Ba2SbTaO6 (P4/mmm), at 8 GPa
functional: DFT-r2SCAN
average volume per atom: 14 Å³ per atom

HfRhGe (P-62m), +1% [0001] uniaxial strain
functional: MACE-MPA-0 (machine-learned potential)
average volume per atom: 17 Å³ per atom

TaGe (Cmmm)
functional: CHGNet 0.3.0 (machine-learned potential)
average volume per atom: 20 Å³ per atom

ThPt2Si2 (I4/mmm)
functional: DFT (LDA)
average volume per atom: 17 Å³ per atom

safflorite (CoAs2) (Pnnm), +2% [100] uniaxial strain
functional: PET-OMAD-S (machine-learned potential)
average volume per atom: 15 Å³ per atom
experiment: unstrained CoAs2 (P21/c): volume 15.42 Å³/atom (diffraction)

LaScB2O6 (R-3), -0.75% uniaxial strain along [11-20]
functional: MACE-MPA-0 (machine-learned potential)
average volume per atom: 12 Å³ per atom

PbMnSe2 (I41/amd)
functional: DFT-PBE
average volume per atom: 25 Å³ per atom

MnGe3S2Se2 (Imm2), +3% biaxial strain in the (001) plane
functional: DFT-PBE
average volume per atom: 22 Å³ per atom

Pb2HfTiO6 (P4/mmm)
functional: DFT-PBEsol
average volume per atom: 13 Å³ per atom

Ta2MoReS8 (Cm), ε_biax = +1.2% in the (100) plane
functional: PBE+D3(BJ)
average volume per atom: 18 Å³ per atom

GaIn3O6 (Cm)
functional: DFT-PBEsol
average volume per atom: 13 Å³ per atom

LuRe2SiC (Cmcm)
functional: SevenNet-l3i5 (machine-learned potential)
average volume per atom: 15 Å³ per atom

HfTa4NbC6 (P3m1), -1.2% [11-20] uniaxial strain
functional: PET-OMat-S (machine-learned potential)
average volume per atom: 11 Å³ per atom

ZrSi2O6 (C222), at 4 GPa
functional: DFT-PBE
average volume per atom: 17 Å³ per atom

CdCu4S5 (R3m)
functional: DFT-PBEsol
average volume per atom: 18 Å³ per atom

AlTaO4 (I-4m2)
functional: DFT-PBEsol
average volume per atom: 11 Å³ per atom
experiment: AlTaO4 (C2/m): volume 11.73 Å³/atom (diffraction)

W2C (Pbcn), -1.6% [001] uniaxial strain
functional: DFT-PBEsol
average volume per atom: 12 Å³ per atom

Hf3Zr5Si8 (Pm)
functional: PET-MAD-S 1.6 (machine-learned potential)
average volume per atom: 17 Å³ per atom

MnCoNi6 (P4/mmm), -1% uniaxial strain along [001]
functional: DFT-PBE
average volume per atom: 11 Å³ per atom

AuSn8Sb (C222), at 2 gigapascals
functional: MACE-MPA-0 (machine-learned potential)
average volume per atom: 27 Å³ per atom

InAlO3 (R32), -2% biaxial strain in the (10-10) plane
functional: DFT-PBEsol
average volume per atom: 10 Å³ per atom

CoNiSi4 (R-3m), ε_biax = +2% in the (0001) plane
functional: GFN1-xTB (tight binding)
average volume per atom: 14 Å³ per atom

KCaBr2I (Pmma)
functional: AM05
average volume per atom: 38 Å³ per atom

Ge5Si3 (P3m1), +2.4% uniaxial strain along [1-100]
functional: GFN1-xTB (tight binding)
average volume per atom: 24 Å³ per atom

Ge3Si (R-3m)
functional: Tersoff (force field)
average volume per atom: 22 Å³ per atom

InGa2As3 (Imm2)
functional: PET-OMat-S (machine-learned potential)
average volume per atom: 26 Å³ per atom

NbWAl6 (P4/mmm), at 8 gigapascals
functional: DFT-PBEsol
average volume per atom: 15 Å³ per atom

LiCuBr2 (P-4m2), -1.5% biaxial strain in the (001) plane
functional: PBE+D3
remark: doubtful: it relaxed to a cell whose proportions differ from the given one's by over 8%
average volume per atom: 22 Å³ per atom

BiGaAsSb (R3m)
functional: MACE-MPA-0 (machine-learned potential)
average volume per atom: 26 Å³ per atom

BaCaSn2O6 (P4/mmm)
functional: rigid-ion Morse (force field)
average volume per atom: 13 Å³ per atom

CuZr (Pm-3m), ε_biax = -2% in the (111) plane
functional: PET-OMat-S (machine-learned potential)
average volume per atom: 17 Å³ per atom

B2 CoTi
functional: MACE-MPA-0 (machine-learned potential)
average volume per atom: 13 Å³ per atom